Simulation summary

Formula & Space group & Case & Method & Remark & Ionization potential [eV] & measured \\
\hline
4H diamond (C) & - & (0001) facet, 16.5 Å slab, dangling bonds saturated with H & PBEsol+D3(BJ) & - & 3.16 & - \\
ScAlN2 & P3m1 & (11-20) surface, 8.3 Å film & GGA-PBEsol & - & 4.35 & - \\
rhombohedral WSTe & R3m, No. 160 & nanosheet, number of layers: 1 & PBE+D3(BJ) & doubtful & 4.36 & - \\
NbP & I41md & (110) surface, 8.2 Å film & GGA-PBE & - & 3.69 & - \\
3R-MoS2 & R3m & sheet, 1 layer & HSE06@PBE & - & 6.03 & MoS2 (2H monolayer, P63/mmc): ionisation energy 6.02 eV (monolayer, UPS) \\
Sn2SSe & P21/m & sheet, 1 layer & rev-vdW-DF2 & - & 4.59 & - \\
hexagonal Al$_2$CO & P$\bar{6}$m2, No. 187 & (11$\bar{2}$0) facet, 3.5 Å thick film & GGA-PBE & - & 5.41 & - \\
rhombohedral HgZnSSe & R3m, No. 160 & (11$\bar{2}$0) facet, 4.1 Å thick film & GGA-PBEsol & - & 5.73 & - \\